formula & symmetry & system & theory & remark & result & observed \\
\hline
scandium gallium nitride (ScGaN$_{2}$) & P3m1 & same cell size and shape as ScAlN$_{2}$ & PET-MAD-S 1.6 (machine-learned potential) & without LO-TO splitting & highest phonon wavenumber at q = 0 (without LO–TO splitting) 674 cm-1 & - \\
Pt2GeSi & Pmn21 & at 20 GPa & DFT-PBEsol & - & electronic DOS in a window of about ±0.2 eV centered on the Fermi energy 0.215 states/eV per atom & - \\
FeSi-type ruthenium monosilicide & P2$_{1}$3 & - & DFT-PBE & - & bulk modulus K 207 GPa & - \\
HgZnPI & Pmm2 & +2% isotropic strain within the (001) plane & DFT-PBEsol & - & cell length a 4.193 Å; unit cell dimension b 4.516 Å; unit-cell edge length c 6.032 Å; crystal density 6.162 g/cm³; average nearest-neighbor distance 2.482 Å; distance from zinc to the closest atom in its first coordination shell 2.338 Å & - \\
Pb$_{2}$GeSi & R3m & same cell size and shape as Sn$_{2}$GeSi & DFT-PBEsol & - & average nearest-neighbor distance 2.608 Å; mean distance between the lead site and the 4 closest atoms 2.620 Å & - \\
cadmium zinc oxide (CdZn$_{6}$O$_{7}$) & Imm2 & +2.4% isotropic strain within the (010) plane & DFT (LDA) & doubtful: the gap is so narrow that the bands may be inverted & electron effective mass m* 0.07 m₀ & - \\
silicon dioxide (SiO$_{2}$) & C2 & +2% isotropic strain within the (001) plane & PET-OMAD-S (machine-learned potential) & - & V/N 18 Å³ per atom & unstrained SiO2 (P3221): volume = 12.54 Å³/atom (diffraction) \\
NaLiTaVO$_{6}$ & R3 & +1.2% isotropic strain within the (11$\bar{2}$0) plane & DFT (LDA) & - & V/N 10 Å³ per atom & - \\